Computed values

With HSE06+D3, we obtain for Au2Mo4S9 (P21) a net magnetic moment μ of 0.00 Bohr magnetons per atom. Calculations on lead hexathiohypodiphosphate (P21/c, #14) with HSE06 with spin-orbit coupling yield a computed bandgap of 2.66 eV. In the lab, it shows a band gap of 2.46 eV (monoclinic). With r²SCAN, we obtain for ScFe2Rh4Hg2H (I4/mmm) a density of 11.02 g/cc, an E_coh per atom of 4.14 eV/atom and a total DOS at the Fermi energy of 0.239 per eV per atom. With GW (G₀W₀@r2SCAN), we obtain for Ga2ZrSe4 (P3m1) (start: r²SCAN) a computed bandgap of 1.53 eV. Calculations on Hf1 O5 Sc2 (P-1, #2) with r2SCAN, of the electrons alone, at long wavelengths yield a birefringence of 0.033. Calculations on Cu2 Hg1 S1 Si1 Te3 (Cm, #8) with r2SCAN+rVV10 yield a bulk modulus B of 60 GPa. With r²SCAN, we obtain for LuVO3 perovskite a max. atomic moment of 1.50 μB, a saturation magnetization of 0.43 T and a FM stabilisation energy against the most favourable competing order of 7 meV per magnetic atom. As measured, it has an ordered moment of 1.2 μB (single crystal, for V, single-crystal neutron diffraction and spherical neutron polarimetry). Calculations on Mo2 O11 V2 (P-1, #2) with r2SCAN+rVV10 yield a computed lowest direct bandgap of 1.67 eV. Calculations on the (11-1) surface of Ag6As4O13F (Cm) (slab: large) with RPBE (remark: relaxed again to a c axis 11% longer than its try's) yield a *OH adsorption energy ΔE from RPBE of 1.77 eV, a *OOH adsorption energy ΔE from RPBE of 4.59 eV and a RPBE adsorption energy difference (OH minus OOH) of -2.83 eV. Calculations on Cs3Nb9Sb7 (Pmm2) with r2SCAN+rVV10 (remark: the magnetic order is undecided) yield a max. atomic moment of 0.06 μB, a saturation magnetization of 0.01 T and a magnitude of the spin polarization at the Fermi level of 5 %. Calculations on Pt2 Ru3 (P4/nmm, #129) with r²SCAN yield a mean atomic volume of 14.2 Å3/atom. Calculations on As6 Hg7 Mo1 O1 P6(1 0 0) (P1, #1) with r2SCAN+rVV10 (remark: may be polar) yield a γ_surf of 0.44 J/m². With r²SCAN, we obtain for Ba1 I3 Tl1 (Pnma, #62) a density of 5.33 g/cc, an energy relative to competing phases of 4 meV atom⁻¹ and an E_coh per atom of 3.13 eV/atom. With r²SCAN, we obtain for As1 La3 N1 (Cmcm, #63) a max. atomic moment of 0.15 μB, a saturation magnetization of 0.00 T, a magnitude of the spin polarization at the Fermi level of 0.00 % and a FM stabilisation energy against the most favourable competing order of -26 meV per magnetic atom. Calculations on WFeB2 (Pmc21) with r²SCAN yield a formation energy from the elements of -0.26 eV/atom. Calculations on CsSbS6 (Pmn21) with r2SCAN+rVV10 yield a mean atomic volume of 30.2 Å3/atom. Calculations on Rb2MgSnSe4 (I-42m) with r2SCAN+rVV10 yield an area-weighted mean surface energy from the Wulff construction of 0.40 J/m², a largest {hkl} Wulff area fraction of 42 %, an equilibrium morphology flatness of 1, an elongation of the equilibrium morphology of 1.98, a sphericity of the Wulff shape of 0.89 and an E_f of a 5 nm nanoparticle of -1.085 eV/atom. Calculations on Fe1 Ga2 Ni5 (P4/mmm, #123) with r²SCAN yield a shear modulus μ of 88 GPa and a Young's modulus of elasticity of 228 GPa. With r2SCAN+rVV10, we obtain for antifluorite lithium telluride(1 1 1) (Fm-3m, #225) a VBM depth below vacuum of 4.72 eV. Calculations on Pt3 W1 (Cm, #8) with r²SCAN yield a formation energy from the elements of -0.29 eV/atom. With r2SCAN+U+rVV10, we obtain for CoCrO4 (P622) a density of 2.16 g/cc and an energy relative to competing phases of 135 meV atom⁻¹. Measurements on CoCrO4 (phase not stated) find a density of 4 g/cm³ (298 K). Calculations on Cu1 K1 S4 Y2 (Cmcm, #63) with HSE06 yield a computed lowest direct bandgap of 2.08 eV. With HSEsol, we obtain for Ag7 As16 Be1 In23 Mg1 Se16 (P-42m, #111) a computed bandgap of 0.64 eV. With r²SCAN, we obtain for WMnIr2 (P4/mmm) a mean E_vac for a set of vacancies of 2.41 eV.